Simulation summary

Ta2O5 (tantalum pentoxide) [Pmmn, no. 59], (010) face, d_slab = 13.1 Å; revPBE; ionization potential 5.23 eV
HfZrO4 [Pmmn], (010) surface, 3.6 Å film; PBEsol; ionization potential 6.14 eV
rock-salt YN [Fm-3m], (001) surface, 9.7 Å film; PBEsol; ionization potential 3.22 eV
AgP2VSe6 [C2], sheet, 2 layers; rev-vdW-DF2 (remark: doubtful: the cells may differ in a second way, such as a distortion that only some of them made, so their differences needn't come from the stated change); ionization potential 5.24 eV
SrCaTe2 [P4/mmm], (110) surface, 9.7 Å film; HSE06@PBE; ionization potential 5.00 eV
orthorhombic KCNS (010), d_slab = 16.4 Å; r²SCAN; ionization potential 6.18 eV
InBNP [P3m1], (11-20) surface, 8.4 Å film; r²SCAN; ionization potential 4.94 eV
ferroelectric lithium tantalate (11-20) [R3c, no. 161], d_slab = 10.3 Å; vdW-DF-C09; ionization potential 6.84 eV
rutile titanium dioxide (001), d_slab = 8.8 Å; r²SCAN; ionization potential 6.63 eV [measured: ionisation energy 7.57 eV (single crystal, (001) face, UPS work function plus XPS valence-band edge)]
alpha-cristobalite SiO2 [P41212], (001) surface, 5.3 Å film; PBEsol; ionization potential 7.77 eV [measured: SiO2 (amorphous): ionisation energy 9.4 eV]
PbSeO3 [P21/m], sheet, 1 layer; rVV10; ionization potential 6.10 eV
wurtzite indium arsenide (11-20) [P63mc, no. 186], d_slab = 8.5 Å; LDA; ionization potential 5.28 eV [measured: InAs (F-43m): ionisation energy 5.3 eV (photoemission threshold)]
wurtzite SiGe (11-20) [P63mc, no. 186], slab thickness 7.8 Å, H-passivated; r²SCAN; ionization potential 4.94 eV
ferroelectric lithium niobate (11-20), d_slab = 10.3 Å; HSE06@PBE; ionization potential 8.13 eV
Li2ZrN2 (lithium zirconium nitride) [P-3m1, no. 164], (10-11) face, d_slab = 10.0 Å; PBEsol; ionization potential 3.53 eV
chalcopyrite copper indium sulfide (110) [I-42d, no. 122], d_slab = 3.9 Å; PBEsol; ionization potential 5.42 eV [measured: CuInS2 (I-42d): ionisation energy 5.05 eV]
ecandrewsite (zinc metatitanate), (11-20) face, d_slab = 10.1 Å; PBEsol; ionization potential 7.03 eV
zinc metagermanate ilmenite (11-20), d_slab = 10.0 Å; r²SCAN (remark: doubtful: the cells may differ in a second way, such as a distortion that only some of them made, so their differences needn't come from the stated change); ionization potential 7.53 eV
InAl4P3As2 (11-20) [R3m, no. 160], d_slab = 6.0 Å; LAK; ionization potential 5.72 eV
AlGaAs2 [Cm], (010) surface, 6.0 Å film; PBE+D3(BJ); ionization potential 5.24 eV
Na2Li2TeSe [R3m], (11-20) surface, 7.1 Å film; PBEsol+D3(BJ); ionization potential 4.63 eV
Mg2ZnO3 (100) [C2/m, no. 12], d_slab = 12.8 Å; PBE+D3(BJ); ionization potential 5.31 eV
AlBNP (11-20) [P3m1, no. 156], d_slab = 6.3 Å; MS2; ionization potential 5.45 eV
AlOCl [Pmmn], sheet, 3 layers; LDA; ionization potential 8.02 eV